Pt3NiGe2Si2 (Pm), +2.4% uniaxial strain along [001], other dimensions held | vdW-DF-cx | density of states within about 0.4 eV of the Fermi energy: 0.309 states/eV per atom
SnPt₃SSe₇ (Pm) | optB88-vdW | density of states within about 0.4 eV of the Fermi energy: 0.211 states/eV per atom
Ba2YTi3O8 (P4/mmm), +4.5% shear strain between [001] and [100] | RPBE | density of states within about 0.4 eV of the Fermi energy: 0.321 states/eV per atom
Ta₂NbN₃ (Imm2), +2.4% biaxial strain in the (001) plane, other dimensions held | DFT-PBEsol | density of states within about 0.4 eV of the Fermi energy: 0.134 states/eV per atom | strain-induced change in total energy: 29.01 meV/atom | direction-averaged in-plane stress σ_ip (positive for tension): 16.54 GPa
TiMoRu₂Si₂ (Pmc2₁) | DFT-PBE | density of states within about 0.4 eV of the Fermi energy: 0.724 states/eV per atom
TaWN₂ (P6̄), on the lattice of TaTiN2 | DFT (LDA) | density of states within about 0.4 eV of the Fermi energy: 0.455 states/eV per atom
ZnAl2P2I2 (R3m), at 1 GPa | r²SCAN+rVV10 | density of states within about 0.4 eV of the Fermi energy: 0.321 states/eV per atom
Nb3VC3Si (P3m1), -3% uniaxial strain along [1-100] | r²SCAN+rVV10 | density of states within about 0.4 eV of the Fermi energy: 0.479 states/eV per atom
PbSn₃Se₈ (Cmmm) | DFT-PBE | density of states within about 0.4 eV of the Fermi energy: 0.644 states/eV per atom
WMo₂VS₈ (P6̄m2) | DFT-r2SCAN | density of states within about 0.4 eV of the Fermi energy: 0.080 states/eV per atom | spin polarization near the Fermi level: -33.96 % | highest spin magnetic moment among all atomic sites: 0.955 μ_B
NbW2MoS8 (Pmm2), +2% biaxial strain in the (010) plane | GFN1-xTB (tight binding) | density of states within about 0.4 eV of the Fermi energy: 0.312 states/eV per atom | strain-induced change in total energy: 8.345 meV/atom | direction-averaged in-plane stress σ_ip (positive for tension): 3.587 GPa
Rh₅B₄ (P6₃/mmc), -0.5% uniaxial strain along [11-20] | DFT-r2SCAN (remark: doubtful) | density of states within about 0.4 eV of the Fermi energy: 0.314 states/eV per atom
In₃NAsSb (P3m1), +1.6% biaxial strain in the (0001) plane | PW91 | density of states within about 0.4 eV of the Fermi energy: 0.146 states/eV per atom
V5HfCN5 (P3m1) | DFT-PBEsol | density of states within about 0.4 eV of the Fermi energy: 0.705 states/eV per atom
Pb₃C₂Ge (P3m1) | DFT-PBEsol | density of states within about 0.4 eV of the Fermi energy: 0.253 states/eV per atom
Co₃PtSi₈ (C2/m), on the lattice of Co3NiSi8 | DFT-r2SCAN | density of states within about 0.4 eV of the Fermi energy: 0.232 states/eV per atom
Ta₅MoC₃N₃ (P3m1), +2% uniaxial strain along [11-20], other dimensions held | DFT (LDA) | density of states within about 0.4 eV of the Fermi energy: 0.363 states/eV per atom | strain-induced change in total energy: 8.494 meV/atom | σ (uniaxial, tension positive): 12.43 GPa
Fe₂OF₃ (Cmcm) | LDA+U (remark: not the ground state; doubtful) | density of states within about 0.4 eV of the Fermi energy: 0.326 states/eV per atom | spin polarization near the Fermi level: -100 %
Ge₃C₂S₂ (P3), +1% biaxial strain in the (0001) plane | DFT-PBEsol | density of states within about 0.4 eV of the Fermi energy: 0.192 states/eV per atom | strain-induced change in total energy: 0.264 meV/atom | direction-averaged in-plane stress σ_ip (positive for tension): 0.554 GPa
ordered Ta₀.₅Nb₀.₅N (P6̄), -1.5% biaxial strain in the (0001) plane | LAK | density of states within about 0.4 eV of the Fermi energy: 0.103 states/eV per atom
Zr₂Sn₃Se₁₀ (C2/m), +2% biaxial strain in the (100) plane | DFT (LDA) (remark: doubtful) | density of states within about 0.4 eV of the Fermi energy: 0.280 states/eV per atom
FeSn2 (Fmmm) | DFT-PBEsol | density of states within about 0.4 eV of the Fermi energy: 0.540 states/eV per atom | highest spin magnetic moment among all atomic sites: 1.658 μ_B [measured: FeSn2 (I4/mcm): ordered moment = 1.7 μB (for Fe, 5 K, magnetic structure in MAGNDATA)]
TiZn₂ (I4/mmm) | DFT-PBE | density of states within about 0.4 eV of the Fermi energy: 0.663 states/eV per atom
HfZrNbGeO₈ (I4̄) | DFT-PBE (remark: doubtful) | density of states within about 0.4 eV of the Fermi energy: 0.311 states/eV per atom